First-principles data

| Crystal | Space group | Case | measured | Method | Remark | Result |
|---|---|---|---|---|---|---|
| monoclinic Ga<sub>2</sub>O<sub>3</sub> | - | - | electronic permittivity 3.61 | revPBE | - | high-frequency dielectric constant ε<sub>∞</sub> 4.24 |
| eitelite Na<sub>2</sub>Mg(CO<sub>3</sub>)<sub>2</sub> | - | - | bulk modulus 68.6 GPa (single crystal, synchrotron single-crystal XRD in a diamond-anvil cell) | PBE+D3, Reuss's bound, as under hydrostatic pressure | - | bulk modulus B<sub>0</sub> 68 GPa |
| jeppeite (K<sub>2</sub>Ti<sub>6</sub>O<sub>13</sub>) | C2/m, #12 | on the r2SCAN structure | band gap 3.5 eV (powder) | mBJ | - | theoretical band gap E<sub>g</sub> 3.81 eV |
| La<sub>2</sub>Ti<sub>2</sub>O<sub>7</sub> | P2<sub>1</sub>, #4 | - | a = 7.81, b = 5.55, c = 13.02 Å (X-ray diffraction, on the paper's own axes) | r2SCAN+D4 | - | a-axis length 7.772 Å; b 5.548 Å; lattice parameter c 13.031 Å; interaxial angle β 98.60 ° |
| alpha-V<sub>2</sub>C | - | - | a = 4.57, b = 5.742, c = 5.026 Å (diffraction, on the paper's own axes) | RPBE | - | a-axis length 4.576 Å; b 5.765 Å; lattice parameter c 5.059 Å |
| hcp Sc | P6<sub>3</sub>/mmc, #194 | - | shear modulus 29.1 GPa (CRC handbook value), Young's modulus 74.4 GPa (CRC handbook value), Poisson's ratio 0.279 (α), C11 99.3 GPa (α, hcp, 300 K), C12 45.7 GPa (α, close-packed hexagonal, single crystal, 300 K), C13 29.4 GPa (295 K, measured values compiled by Hearmon) | AM05 | - | polycrystalline shear modulus G 34.1 GPa; isotropic modulus of elasticity E 85.1 GPa; isotropic Poisson's ratio 0.249; elastic stiffness constant C<sub>11</sub> 106 GPa; elastic stiffness constant C<sub>12</sub> 38.6 GPa; elastic stiffness constant C<sub>13</sub> 28.4 GPa |
| RbSn<sub>2</sub>Br<sub>5</sub> | I4/mcm, #140 | on the r2SCAN+rVV10 structure | optical gap 3.08 eV (powder, 295 K, diffuse reflectance) | G₀W₀@HSE06 | - | theoretical band gap E<sub>g</sub> 4.09 eV |
| B2 ScCu | Pm-3m, #221 | - | - | vdW-DF3-opt2 | - | formation energy -0.31 eV atom⁻¹ |
| SrGa<sub>2</sub>S<sub>4</sub> | Fddd, #70 | - | - | B3LYP | - | cell volume per atom 25.0 Å³/atom |
| K2Sn2S5 | C2/c | - | - | r2SCAN0 | - | theoretical minimum direct band gap 3.62 eV |
| delafossite AgGaO<sub>2</sub> | R-3m, #166 | - | - | DFT (PBE) | - | elastic stiffness constant C<sub>33</sub> 382 GPa; elastic stiffness constant C<sub>44</sub> 17.3 GPa; elastic stiffness constant C<sub>66</sub> 69.1 GPa |
| orthorhombic ZnSb | - | - | formation enthalpy -4.552 kcal/mol (298 K) | HSE06 hybrid DFT | - | formation energy -0.10 eV atom⁻¹ |
| c-BP | - | - | highest zone-centre phonon 794 cm⁻¹ (zinc blende, 300 K, Raman scattering) | PBEsol, harmonic, on the crystal relaxed again in that | without LO-TO splitting | highest Γ-point phonon frequency 811 cm-1 |
| B2 YAu | - | - | - | BEEF-vdW, with its ensemble's spread | - | formation energy -0.84 eV atom⁻¹ |
| spinel CuV<sub>2</sub>S<sub>4</sub> | - | - | - | vdW-DF2 | - | site-resolved spin magnetic moment of Cu 0.09 μ_B; site-resolved spin magnetic moment of V 1.44 μ_B |
| MnB4 | P21/c | - | - | DFT-LDA | - | net magnetic moment μ 0.00 μB/atom |